Simulation summary

At the r2SCAN meta-GGA level, BiLaRb₂Se₄ in P2/m (at 1 GPa) shows a cell volume per atom of 32.4 Å^3/atom. At the DFT (PBEsol) level, tetragonal zircon bismuth vanadate shows a cell volume per atom of 14.3 Å^3/atom. Experiment gives BiVO4 (I41/amd) a volume of 14.63 Å³/atom (diffraction). According to DFT (PBEsol), As₂Bi₃In₇Sb₂ in R3m has a cell volume per atom of 34.1 Å^3/atom. According to SevenNet-0 (machine-learned potential), D019 Fe₃Ge in P6₃/mmc has a cell volume per atom of 12.0 Å^3/atom. In the lab, it shows a volume of 12.21 Å³/atom (diffraction). According to DFT (PBEsol), NbRu₂Ti₃ in P4/mmm has a cell volume per atom of 15.0 Å^3/atom. According to HSE06 hybrid DFT, AuS₄ScSn in Imma has a cell volume per atom of 21.9 Å^3/atom. According to r²SCAN+D3(BJ), Cl₄CuIn in C2/m has a cell volume per atom of 22.7 Å^3/atom. According to DFT (PBEsol), Ag₃Ru₄W in I4/mmm has a cell volume per atom of 14.8 Å^3/atom. According to DFT (PBEsol), CuGaMgPt in F4̄3m has a cell volume per atom of 14.4 Å^3/atom. According to DFT (PBEsol), MoMnPt4Al2 in P4mm has a cell volume per atom of 14.5 Å^3/atom. At the DFT (PBEsol) level, Al₂Ga₄N₅P in Cm shows a cell volume per atom of 12.4 Å^3/atom. At the PET-OMat-S (machine-learned potential) level, ordered CdS₀.₇₅Te₀.₂₅ in C2/m shows a cell volume per atom of 23.0 Å^3/atom. At the LDA+SOC level, Sb₄Te₃ in R3̄m (-1.5% uniaxial strain along [11-20]) shows a cell volume per atom of 30.2 Å^3/atom. According to SevenNet-0 (machine-learned potential), perovskite CsCaH3 in Pm-3m has a cell volume per atom of 19.8 Å^3/atom. According to r2SCAN meta-GGA, Al2Cu in I41/amd has a cell volume per atom of 14.8 Å^3/atom. Experimentally, Al2Cu (I4/mcm) has a volume of 14.96 Å³/atom (diffraction). At the GFN1-xTB (tight binding) level, Pd₇W in I4/mmm shows a cell volume per atom of 15.8 Å^3/atom. According to DFT (PBEsol), Cr₇Ge in Pm3̄ (-1% biaxial strain in the (111) plane) has a cell volume per atom of 11.4 Å^3/atom. At the WC level, CuV₂ in Fmmm (+0.8% biaxial strain in the (001) plane) shows a cell volume per atom of 12.6 Å^3/atom. According to r²SCAN+rVV10, HfTi2PtSe8 in P2/m has a cell volume per atom of 22.9 Å^3/atom. According to SevenNet-l3i5 (machine-learned potential), EuGaNi₂ in P6₃/mmc has a cell volume per atom of 18.5 Å^3/atom. At the DFT (PBEsol) level, Ca2Ni3 in P-3m1 shows a cell volume per atom of 21.7 Å^3/atom. At the r2SCAN meta-GGA level, As₃Ba₂Cu₃Sr in R32 (R32 order with 58% unlike pairs) shows a cell volume per atom of 24.2 Å^3/atom. According to MACE-MPA-0 (machine-learned potential), Lu3PdNi2 in P4/mmm (+1% biaxial strain in the (100) plane) has a cell volume per atom of 19.1 Å^3/atom. According to SevenNet-l3i5 (machine-learned potential), NdIrAs in I41md has a cell volume per atom of 21.7 Å^3/atom.